crystal, space group, case, lab value, method, volume [Å³/atom]
GaO, I4/mmm, -, -, PBEsol, 14
ordered Sn₀.₁₂₅Si₀.₈₇₅, No. 8, (001)-plane biaxial strain: +1.6%, -, PET-OMat-S (machine-learned potential), 22
wurtzite magnesium telluride, -, -, volume 33.00 Å³/atom (diffraction), HSE06, 34
TaVNbRu, P4mm, -, -, PBEsol, 15
Lu₂Ru₃Pt, No. 166, -, -, HSE06, 17
CdAlSbSe, No. 160, -, -, LDA, 28
Cd₃Ga₃As₃SeS₂, No. 8, -, -, BEEF-vdW, 26
NiAs-type MgS, P63/mmc, -, MgS (Fm-3m): volume 17.61 Å³/atom (diffraction), vdW-DF-C09, 18
SnGe, P-6m2, -1.5% uniaxial strain along [0001], -, PBEsol, 28
Cd2Si2PSbAs2, C2, -, -, SG4, 24
Pb₂AlTaO₆, No. 225, -, -, r²SCAN, 12
MgCdHg2Te4, Pm, -, -, PET-MAD-S 1.6 (machine-learned potential), 35
Fr2RbK3H6, Cm, -, -, PBEsol, 26
MgScTa, No. 107, -, -, LDA+SOC, 20
Hg₃CdSeTe₃, No. 25, -, -, r²SCAN+SOC, 34
Ca2LaNi, P4mm, -, -, LDA, 28
LaGe₂Al₂, No. 139, -, LaGe2Al2 (P-3m1): volume 22.43 Å³/atom (diffraction), r²SCAN, 21
La₂NiZn, No. 38, at 6 GPa, -, OFR2, 22
Tl3In5S4, P3m1, -, -, r²SCAN, 28
Ir₆Cu₃MgZn₂, No. 35, -, -, PET-OMAD-S (machine-learned potential), 14
BaMgAsBr, No. 129, -, -, PBEsol, 28
Pb₅Si₃, No. 215, -, -, SOGGA, 32
VNO₂F₆, No. 65, at 3 GPa, -, r²SCAN+D3(BJ)-ATM, 11
BaMgCu2, R-3m, -, -, r²SCAN, 25
Sc₃CuIn₂Al₃, No. 189, -, -, PBEsol, 19
MoF₂Cl₂, No. 13, at 4.5 GPa, -, rVV10, 17
MgZn₅TeSSe₄, No. 8, -, -, MACE-MPA-0+D3(BJ) (machine-learned potential), 24
KAuS, No. 63, -, volume 26.89 Å³/atom (diffraction), PET-OMAD-S (machine-learned potential), 27
LaCoC2, Amm2, -, -, PET-OMat-S (machine-learned potential), 14
ZrTi₂InC, No. 123, -, -, r²SCAN+SOC, 16
Fe₄Al₃, No. 139, [001] axis strained uniaxially by +1.5%, -, r²SCAN, 13
TaSi₂C₃, No. 156, [0001] axis strained uniaxially by +1%, -, N12, 11